DFT results

When bismuth arsenide (R3) is calculated with r2SCAN+D4, the formation energy is 0.0 eV per atom.

When ZnTa2O6 (P42/mnm) is calculated with r2SCANh, the atomic volume is 11 Å3/atom. Experiment gives ZnTa2O6 (Pbcn) a volume of 11.32 Å³/atom (diffraction).

We ran vdW-DF-cx on dibarium nitride (R-3m) and found that its formation energy is -0.6 eV per atom.

When Cs2NH2(201) (C2) is calculated with r2SCAN+rVV10, the surface formation energy is 0.1 J m⁻².

When TeSe4(110) (Cc) is calculated with r2SCAN+rVV10, the surface formation energy is 0.2 J m⁻².

We ran r2SCAN on ZrZnK2SeS3 (P1) and found that its D_calc is 2.89 g/cm3, its decomposition energy (negative if stable) is 83 meV/atom and its E_coh per atom is 3.96 eV per atom.

When Al4Sc9N6 (C2/m) is calculated with r2SCAN, the magnetic moment per atom is 0.0 μB/atom.

When orthorhombic BiSbSe3 (Pnma) is calculated with HSE06, the calculated bandgap is 1.4 eV.

We ran r2SCAN on sodium tetratitanate (C2/m) and found that its formation energy is -3.1 eV per atom.

When CuLuO3 (Cmcm) is calculated with r2SCAN+U+rVV10, the calculated bandgap is 0.0 eV.

When HgCdZn2Ti9N8 (P3m1) is calculated with r2SCAN, the magnetic moment per atom is 0.0 μB/atom.

When CuBaSeF (P4/nmm) is calculated with r2SCAN, the atomic volume is 20 Å3/atom.

We ran r2SCAN on NaCsSi6As6 (P21/m) and found that its calculated bandgap is 1.6 eV.

When NiTmC2 (Amm2) is calculated with r2SCAN, the shear modulus of elasticity is 110 GPa and the modulus of elasticity is 274 GPa.

When FeBiBr4 (P4/nnc) is calculated with r2SCAN, the formation energy is -0.7 eV per atom.

When GeSi2O6 (Pnma) is calculated with r2SCAN+rVV10, the D_calc is 4.90 g/cm3, the decomposition energy (negative if stable) is 116 meV/atom and the E_coh per atom is 5.95 eV per atom.

When AlLi5Cs6As2Te2Se2 (Pccm) is calculated with HSE06, the calculated direct band gap is 2.46 eV and the calculated band-gap energy (incl. SOC) is 2.34 eV.

We ran r2SCAN+rVV10 on La2AsN (R-3m) and found that its shear modulus of elasticity is 43 GPa and its modulus of elasticity is 111 GPa.

When Ba2TlF7 (P21/c) is calculated with HSE06, the calculated direct band gap is 5.71 eV.

When NiZnNa2O4 (P2/c) is calculated with r2SCAN, the D_calc is 4.85 g/cm3, the decomposition energy (negative if stable) is -21 meV/atom and the E_coh per atom is 3.92 eV per atom.

When SrCu2O4 (Cmmm) is calculated with HSE06, the formation energy is -1.2 eV per atom.

We ran PBEsol on NiCa6Ge5(001) (P21/m) (no spin) and found that its surface formation energy is 0.5 J m⁻².

We ran r2SCAN on RuAcGe(001) (P4/nmm) and found that its WF is 2.2 eV.

We ran r2SCAN on Hf3InS6(0001) (P-31m) and found that its WF is 3.9 eV.